Simulation summary

TaWO4 (I41md) by PET-OMat-S (machine-learned potential) (remark: doubtful: it relaxed to a cell whose proportions differ from the given one's by over 8%) => compression modulus 201 GPa
trigonal CuInI4 (P-3m1, No. 164), (0001) plane strained biaxially by -1.2% by PBE+D3(BJ) => lattice constant a 4.041 Å, c lattice constant 26.46 Å, density 6.088 g cm⁻³, mean nearest-neighbor separation 2.923 Å, shortest Cu–neighbor distance in the first coordination shell 2.792 Å, largest Cu–ligand distance in the first coordination shell 2.794 Å
trigonal Sn3SiGe5C9 (P31m, No. 157), (0001) plane strained biaxially by -2% by GLLB-SC => hole conductivity effective mass (directional harmonic mean) 0.420 m₀
trigonal In2GaAl3N6 (P3m1, No. 156), at p = 2.5 GPa by DFT (PBE) => relative change in volume ΔV/V0 -1.511 %
MnZnS2 (Cm), +2% biaxial strain in the (010) plane by DFT (PBEsol) => V/N 20.0 A^3/atom
jadeite (NaAlSi2O6) (C2/c), +0.75% biaxial strain in the (001) plane by PET-OMat-S+D3(BJ) (machine-learned potential) => E_strained − E_unstrained 0.960 meV atom⁻¹, avg. in-plane stress (+ = tension) 1.962 GPa
rhombohedral Co3In2Te2 (R-3m, No. 166) by DFT (PBEsol) => density 8.630 g cm⁻³, mean nearest-neighbor separation 2.538 Å, lattice constant a 5.391 Å, c lattice constant 15.18 Å, avg. NN distance at the Te site (3 neighbors) 2.421 Å
orthorhombic SiO2 (Pccn, No. 56), (100) plane strained biaxially by +0.8% by DFT (PBEsol) => V/N 13.9 A^3/atom; vs experimental value: unstrained SiO2 (P3121): volume = 12.62 Å³/atom (diffraction)
CdHgBr4, sheet by DFT (PBE) => electron affinity 4.82 eV
tetragonal TiTaRu2 (P4/mmm, No. 123), +0.5% uniaxial strain parallel to [001] by DFT (PBEsol) => lattice constant a 3.067 Å, c lattice constant 6.286 Å, density 12.11 g cm⁻³, mean nearest-neighbor separation 2.660 Å, shortest Ti–neighbor distance in the first coordination shell 2.642 Å, largest Ti–ligand distance in the first coordination shell 2.642 Å
cubic Ag2CoSb (Fm-3m, No. 225) by PET-OMat-S (machine-learned potential) (remark: not the ground state) => V/N 18.3 A^3/atom
ZrTi3S8 (P-4m2) by DFT-LDA => E_f -1.41 eV atom⁻¹
tetragonal TiSiO4 (I-4, No. 82) by revPBE => V/N 21.1 A^3/atom
orthorhombic AlTaO4 (Pbcn, No. 60), (010) plane strained biaxially by +1% by HSE06@PBE => theoretical Eg 5.22 eV
monoclinic Na3AlP2 (C2/c, No. 15), (001) plane strained biaxially by -4.5% by DFT-LDA => hole conductivity effective mass (directional harmonic mean) 1.220 m₀
orthorhombic Rb4CoVO6 (Amm2, No. 38) by PBE+U => lattice constant a 5.506 Å, unit-cell parameter b 10.49 Å, c lattice constant 7.366 Å
hexagonal Pd2Ru2GeSi (P-6m2, No. 187) by DFT-LDA => V/N 13.4 A^3/atom
cubic LiMg2Ga (Fm-3m, No. 225) by MACE-MPA-0 (machine-learned potential) => E_f -0.18 eV atom⁻¹
wurtzite SiGe (P63mc, No. 186), (11-20) plane strained biaxially by -2.4% by GFN1-xTB (tight binding) => E_strained − E_unstrained 12.62 meV atom⁻¹, avg. in-plane stress (+ = tension) -3.570 GPa
Al5P4As (Imm2) by DFT (PBE) => V/N 21.4 A^3/atom
AlB2-type HfB2 (P6/mmm), -1.5% uniaxial strain along [0001] by DFT (PBEsol) => theoretical Eg 0.00 eV; vs experimental value: unstrained HfB2 (P6/mmm): band gap = 0 eV (a metal, no gap)
orthorhombic GaAlB2N4 (Amm2, No. 38) by DFT (PBEsol) => longitudinal wave velocity of the polycrystalline aggregate 10.71 km/s, transverse elastic wave velocity in the polycrystal 6.377 km/s, Debye temperature ΘD from the average sound velocity 1042 K
CsCl-type MgAu by PET-MAD-S 1.6 (machine-learned potential) => Voigt–Reuss–Hill shear modulus 29.06 GPa, VRH Young's modulus 77.34 GPa, elastic stiffness c11 92.19 GPa, elastic stiffness c12 68.05 GPa, elastic stiffness c44 51.61 GPa, Poisson's ratio (Voigt–Reuss–Hill average) 0.331
hexagonal BP (P-6m2, No. 187) by GFN1-xTB (tight binding) => electronic density of states near the Fermi level (within about 0.2 eV) 0.415 states/eV per atom, average Fermi velocity 10.27 10⁵ m/s, energy relative to zinc blende 1160 meV atom⁻¹
MoWSe4 (P-6m2) by rev-vdW-DF2 => E_f -0.62 eV atom⁻¹
tetragonal AgLi (P4/mmm, No. 123) by RPBE => E_f -0.23 eV atom⁻¹
tetragonal ScP2S4I (P4/mmm, No. 123) by DFT (r2SCAN) => V/N 24.4 A^3/atom
hexagonal MoC (P63/mmc, No. 194) by r2SCAN+rVV10 (remark: doubtful: it includes the strain energy of another functional's geometry) => E_f -0.03 eV atom⁻¹; vs experimental value: MoC (phase not stated): formation enthalpy = -28.5 kJ/mol (298.15 K)
B2 PtAl (Pm-3m, No. 221), +1.5% equibiaxial strain in (001), other strain components zero by DFT (PBE) => theoretical Eg 0.00 eV; vs experimental value: unstrained PtAl (P213): band gap = 0 eV (a metal, no gap)
monoclinic Sn2Si3C5 (Cm, No. 8) by PBE0@PBE => theoretical Eg^dir 3.140 eV
NaLiNi2O4 (P2/m) by DFT (PBE) => electronic density of states near the Fermi level (within about 0.2 eV) 0.429 states/eV per atom, DOS spin polarization near EF 94.22 %, highest spin moment of any atom 1.185 μB
Ge9Si (R3m), +1.5% shear strain between [1-100] and [0001] by DFT-LDA => E_strained − E_unstrained 0.708 meV atom⁻¹, τ 0.682 GPa